Simulation summary

- Zr2HS3Br3 (Cm): r²SCAN+rVV10 theoretical Eg 1.4 eV
- rhombohedral LaLiPo2 (No. 166), temperature: 300: PET-MAD, anharmonic (SCPH), static frequency at 300 K, on a structure that the potential relaxed and DFT didn't static ω(Γ) of the lowest optical branch at room temperature (SCPH, MLIP) 63 cm^-1
- defect chalcopyrite Ga2CdTe4 (No. 82), start: r²SCAN: GW (G0W0 from r²SCAN) theoretical Eg 2.3 eV
- ThPSe (I4/mmm): r²SCAN+rVV10 net spin moment 0.0 μ_B/atom
- BaMg2P2 (P-3m1): DD-r²SCANH with spin-orbit coupling theoretical Eg 2.1 eV
- monoclinic ZrOF2·6H2O (No. 10): r²SCAN, of the electrons alone, at long wavelengths birefringence δ 0.182, RI 1.534
- orthorhombic InBaCsI4 (No. 19): r²SCAN volume per atom 48 Å³ per atom
- PbFCl-type ZrOS: HSE volume per atom 14 Å³ per atom; vs measured: ZrOS (P213): volume = 15.40 Å³/atom (diffraction)
- hexagonal CrLuC2 (No. 194): r²SCAN bulk modulus B 175 GPa
- hexagonal BiSc (No. 194): r²SCAN+rVV10 volume per atom 27 Å³ per atom
- Al3SiCN3 (Pmn21): r²SCAN+D4, averaged at 300 K avg. mh* 0.79 mₑ
- monoclinic ScOF (No. 14): Boltzmann equation in r²SCAN lattice thermal conductivity (κxx + κyy + κzz)/3 at room temperature in r2SCAN 8 W/mK